Computed values

| Compound | Space group | System | Theory | Remark | Result | experiment |
|---|---|---|---|---|---|---|
| Al$_{6}$Ge$_{5}$ | #167 | - | N12-SX | - | calculated widest gap near the Fermi level 0.804 eV; calculated gap between filled and empty levels 0.804 eV | - |
| chalcopyrite zinc silicon arsenide | - | gallium on the silicon site, 12.5% Ga | HSE06 | - | calculated widest gap near the Fermi level 1.810 eV; calculated gap between filled and empty levels 0.000 eV | undoped ZnSiAs2 (I-42d): band gap = 1.74 eV |
| Co$_{3}$C$_{2}$Se$_{2}$O$_{10}$ | #12 | nickel on the cobalt site (site 1 of 2), 1 in 6 | GW (G0W0@r2SCAN) | - | calculated widest gap near the Fermi level 3.051 eV; calculated gap between filled and empty levels 3.051 eV | - |
| PtSSe | #12 | tellurium on the selenium site (site 1 of 2), 1 in 8 | r2SCAN+D3(BJ) | - | calculated widest gap near the Fermi level 0.268 eV; calculated gap between filled and empty levels 0.268 eV | - |
| brownmillerite-type dicalcium aluminate | - | yttrium on the calcium site, 1 in 8 | LDA | - | calculated widest gap near the Fermi level 2.975 eV | - |
| rhombohedral indium monoselenide | - | vanadium on the selenium site (site 1 of 2), 1 in 14 | DD-r2SCANH | doubtful: the k-mesh, or the interpolation on it, may be too coarse | calculated widest gap near the Fermi level 1.115 eV; calculated gap between filled and empty levels 1.115 eV | undoped InSe (R3m): band gap = 1.26 eV (300 K, Photoluminescence) |
| BaSr$_{3}$Sb$_{2}$O | #107 | - | mBEEF | - | calculated widest gap near the Fermi level 1.318 eV; calculated gap between filled and empty levels 1.318 eV | - |
| CsNO2 | P3121 | - | PBE0 | - | calculated widest gap near the Fermi level 5.085 eV; calculated gap between filled and empty levels 5.085 eV | - |
| tin disulfide | #166 | silicon on the tin site (site 1 of 2), 1 in 12 | DD-r2SCANH | - | calculated widest gap near the Fermi level 2.302 eV; calculated gap between filled and empty levels 2.302 eV | undoped SnS2 (2H polytype, hexagonal layered, P-3m1): band gap = 2.25 eV (single crystal, 300 K, FTIR optical absorption) |
| AgCrTiS$_{4}$ | #3 | tantalum on the titanium site (site 2 of 2), 1 in 4 | HSE06 | - | calculated widest gap near the Fermi level 0.542 eV; calculated gap between filled and empty levels 0.000 eV; net spin moment of the cell 11 μB; largest spin moment on one atom 2.987 μB | - |
| CuAs$_{3}$O$_{8}$ | #12 | - | HSEsol | - | calculated widest gap near the Fermi level 0.986 eV; calculated gap between filled and empty levels 0.986 eV | - |
| Cd$_{5}$HgSSe$_{5}$ | #146 | magnesium on the cadmium site (site 2 of 3), 1 in 10 | HSE06 | - | calculated widest gap near the Fermi level 1.454 eV; calculated gap between filled and empty levels 1.454 eV | - |